{"compound": "H₂Cd₂O₃", "space_group": "P3̄m1", "method": "HSE06+D3(BJ)", "calculated electronic band gap [eV]": 2.11}
{"compound": "YGaCl₆", "space_group": "R3̄", "method": "PBEsol", "wavenumber of the lowest-lying optical phonon at the Brillouin zone centre (negative if imaginary) [1/cm]": 82.92, "average electronic part of the relative permittivity": 3.866, "direction-averaged n(0)": 1.966, "birefringence (ne − no)": 0.039}
{"compound": "Mg₄CeNdSi₄", "space_group": "I4/mmm", "system": "[110]–[001] shear strain: +2.25%", "method": "MS-PBEl", "net spin moment [μ_B/atom]": 0.42}
{"compound": "K₂AgAuCl₅F", "space_group": "Fmm2", "method": "PBEsol", "mean atomic volume [Å^3/atom]": 25.2}
{"compound": "Na₂TeCl₄Br₂", "space_group": "I4/mmm", "method": "OFR2", "heat of formation [eV per atom]": -1.09}
{"compound": "Fe₃Co₂PtNi₂", "space_group": "Fmmm", "method": "r2SCAN", "remark": "doubtful: it relaxed to a cell whose proportions differ from the given one's by over 8%", "heat of formation [eV per atom]": -0.13}
{"compound": "SrRh₂SiGe", "space_group": "P4/nmm", "method": "SCAN", "remark": "doubtful", "near-Fermi-level density of states (DOS, window half-width ≈ 0.2 eV) [states/eV per atom]": 0.507}
{"compound": "CoRuNi₂", "space_group": "Pm", "method": "PBEsol", "crystallographic density Dx [g/cm³]": 10.32, "⟨dNN⟩ [Å]": 2.461, "cell length a [Å]": 6.994, "lattice parameter b [Å]": 2.535, "cell length c [Å]": 7.547, "β (conventional cell) [degrees]": 90.27}
{"compound": "YCd₂Ga₂", "space_group": "I4/mmm", "method": "PET-OMat-S (machine-learned potential)", "heat of formation [eV per atom]": -0.19}
{"compound": "In₃Al₂Ga₂Sb₂As₅", "space_group": "Cm", "method": "r2SCAN", "calculated electronic band gap [eV]": 0.39}
{"compound": "ordered GaSe₀.₅S₀.₅", "space_group": "R3m", "system": "biaxially strained by +2% in the (0001) plane", "method": "r2SCAN+D3(BJ)", "mean atomic volume [Å^3/atom]": 23.6}
{"compound": "MnCo2Ge", "space_group": "Fm-3m", "system": "+2% biaxial strain in the (111) plane, other dimensions held", "method": "HSE06", "net spin moment [μ_B/atom]": 1.50, "lab value": "unstrained MnCo2Ge (Fm-3m): saturation moment per atom 1.267 μB (5 K, SQUID magnetometry)"}